DFT results

Crystal; Space group; System; Method; Remark; Result; experiment
Ba2LaTaO6; P4/mmm; -; MACE-MPA-0 (machine-learned potential); -; average volume per atom 17.1 Å^3/atom; -
Ca2CoFeO6; #225; -; PET-OMat-S (machine-learned potential); without LO-TO splitting; top zone-centre optical mode 580 cm⁻¹; -
NaAgClBr; R3m; -0.75% biaxial strain in the (0001) plane; HSE06@PBE; -; calculated smallest direct gap 3.727 eV; -
MoO9W2; #65; under biaxial strain of -1.5% in the (001) plane; PET-OMat-S (machine-learned potential); -; average volume per atom 15.1 Å^3/atom; -
FPbSbSn; #38; -; DFT (LDA); doubtful; lowest q = 0 optical phonon frequency ν_opt (minus sign if imaginary) -126.4 cm⁻¹; -
AuCuTi2; #99; -; DFT (LDA); -; E_f -0.33 eV per atom; -
SiTi; #65; -; DFT (LDA); -; average volume per atom 13.8 Å^3/atom; -
AsCoIPt; #156; -; SevenNet-0 (machine-learned potential); -; lowest q = 0 optical phonon frequency ν_opt (minus sign if imaginary) 43.12 cm⁻¹; -
CdSSeZn; #156; -1.6% [0001] uniaxial strain; DFT-PBEsol; -; "a-axis lattice constant 4.036 Å; unit-cell edge length c 6.621 Å; density 5.134 g/cm^3; average nearest-neighbor distance ⟨dNN⟩ 2.435 Å; shortest Cd–neighbor distance in the first coordination shell 2.498 Å; longest Cd bond length in the first coordination shell 2.571 Å"; -
C2Nb3P4Ta3; #164; -; DFT-PBEsol; -; "density 9.445 g/cm^3; average nearest-neighbor distance ⟨dNN⟩ 2.382 Å; a-axis lattice constant 3.271 Å; unit-cell edge length c 18.39 Å; mean distance between the phosphorus site and the 6 closest atoms 2.550 Å"; -
O4VW; #14; under biaxial strain of -0.8% in the (010) plane; DFT-PBE; -; "DOS within ~0.4 eV of EF 0.562 states/eV per atom; spin polarisation near the Fermi level 24.09 %; max. atomic spin moment ms 1.765 Bohr magnetons; energy relative to the unstrained structure 1.105 meV per atom; ⟨σ∥⟩ (tension positive) -1.474 GPa"; -
Li3Fe3TiO8; R-3m; -; PBE+U; -; magnetic moment 0.33 Bohr magnetons per atom; -
Cu3O12Ti4Y; #204; +0.8% [111] uniaxial strain; CHGNet 0.3.0 (machine-learned potential); -; "energy relative to the unstrained structure 0.325 meV per atom; uniaxial tensile stress (negative in compression) 1.290 GPa"; -
LuO7ScSi2; #5; -; DFT-PBE; -; E_f -3.19 eV per atom; -
ordered NaCl0.5Br0.5; #166; -; DFT-PBEsol; -; average volume per atom 23.9 Å^3/atom; -
CoAgGa; P3m1; spins alternating (0001) planes; vdW-DF-cx; -; average volume per atom 14.2 Å^3/atom; -
ReO3-type O3W; -; -; DFT-PBEsol; -; "G_Hill 130.7 GPa; VRH-averaged elastic modulus E 333.2 GPa; second-order elastic constant C11 648.6 GPa; second-order elastic constant C12 45.91 GPa; second-order elastic constant C44 68.80 GPa"; -
orthorhombic Se2Si; -; under biaxial strain of +1.5% in the (100) plane; DFT (LDA); doubtful: it relaxed to a cell whose proportions differ from the given one's by over 8%; average volume per atom 25.9 Å^3/atom; unstrained Se2Si (Ibam): volume = 28.28 Å³/atom (diffraction)
HgS6Zn5; #156; -; MACE-MPA-0+D3(BJ) (machine-learned potential); -; E_f -0.74 eV per atom; -
ordered Ge0.75Sn0.25; #156; -; DFT-PBEsol; without LO-TO splitting; top zone-centre optical mode 264 cm⁻¹; -
AlIn5N6; #157; -; HSE06@PBE; -; calculated energy gap 1.05 eV; -
WMo; Cmmm; -; DFT-PBE; -; average volume per atom 15.9 Å^3/atom; -
Ga2PAs; P-4m2; -; DFT-PBEsol; -; "a-axis lattice constant 3.926 Å; unit-cell edge length c 11.08 Å; density 4.774 g/cm^3; average nearest-neighbor distance ⟨dNN⟩ 2.395 Å"; -
SrHfO2; R3m; -; DFT-r2SCAN; doubtful; E_f -2.68 eV per atom; -